Mo2Si6W (space group C222) by PBEsol → E_form -0.51 eV atom⁻¹
chalcopyrite As2GeZn (space group I-42d) by PBEsol → volume 22.4 A^3/atom [measured: volume 22.40 Å³/atom (diffraction)]
marcasite-type RuSb2 (space group Pnnm), Pb substituting for Sb, 1 in 16 by PBE → computed gap between the highest occupied and lowest unoccupied levels 0.000 eV
Zr2CS MAX phase (space group P63/mmc), (11-20) surface, 5.1 Å film by PBEsol → computed band gap 0.00 eV [measured: bulk Zr2CS (211 MAX phase, hexagonal, P63/mmc): band gap 0 eV (metallic, no gap)]